Computed values

## Ag<sub>5</sub>Al<sub>3</sub>(11-20) slab (space group No. 160), 5.8 Å film
HSE06 results
calculated band gap: 0.0 eV

## Ba<sub>2</sub>CaSeO<sub>6</sub> (space group No. 225)
PBEsol results
calculated band gap: 2.4 eV

## lithium stannate(100) slab (space group No. 36), 15.1 Å film
HSE06@PBE results
calculated band gap: 3.8 eV

## Sc<sub>2</sub>InN<sub>3</sub>(010) slab (space group No. 15), 14.4 Å film
LDA results
calculated band gap: 0.4 eV

## UIr<sub>2</sub>Si<sub>2</sub> (space group No. 129)
rVV10 results
remark: not the ground state
calculated band gap: 0.0 eV
observed: band gap 0 eV (CaBe2Ge2 type, a metal, no gap)

## bismuth selenobromide (space group No. 186), two-dimensional crystal, 1 layer
PBEsol+D3 results
calculated band gap: 1.5 eV
observed: bulk BiSeBr (Pnma): optical gap 1.54 eV (light polarised E perpendicular to c)

## BaY<sub>2</sub>O<sub>2</sub>(100) slab (space group No. 139), 7.9 Å film
HSE06 results
calculated band gap: 0.0 eV

## Ca<sub>3</sub>Al<sub>2</sub>Si<sub>2</sub>(010) slab (space group No. 71), 4.5 Å film
r2SCAN+rVV10 results
calculated band gap: 0.0 eV

## CrWCN(11-20) slab (space group No. 156), 7.0 Å film
HSE06 results
calculated band gap: 0.0 eV

## ordered PtS<sub>0.5</sub>Se<sub>1.5</sub> (space group No. 11)
HSE06+D3(BJ) results
calculated band gap: 0.3 eV

## KGaSe<sub>2</sub>(001) slab (space group No. 15), 21.4 Å film
HSE06 results
calculated band gap: 3.4 eV

## SrCaCr2O8 (space group I-4m2), (100) surface, 3.7 Å film
SG4 results
calculated band gap: 3.0 eV

## CaPtGa<sub>2</sub> (space group No. 63)
rMS-RPBEl results
calculated band gap: 0.0 eV

## GeTe3 (space group P4/mmm)
SG4 results
calculated band gap: 0.0 eV

## NdAsO4 (space group I41/a)
SCAN+rVV10 results
calculated band gap: 2.6 eV

## platinum(311) slab, 5.9 Å film
HSE06 results
calculated band gap: 0.0 eV
observed: bulk Pt (Fm-3m): band gap 0 eV (a metal, no gap)